Calculations on the (010) surface of AgTlTe in Pnma (7.4 Å film) with DFT-PBEsol yield an electron affinity χ of 3.80 eV.

Calculations on the (10-10) surface of hcp Ru in P63/mmc (7.1 Å film) with DFT-PBE yield a work function Φ of 4.80 eV. In experiments on it, the work function is 4.6 eV (single crystal, (10-10) face, recommended from several methods).

Calculations on the (10-10) surface of wurtzite CdS in P63mc (14.3 Å film) with DFT-HSE06 yield an IP of 6.53 eV. As measured, CdS (P63mc) has an ionisation energy of 7.26 eV (photoemission).

With DFT (LDA), we obtain for ordered Sn0.75Si0.25S2 in #12 a harmonic average of the effective mass of holes over crystal directions of 0.628 m₀.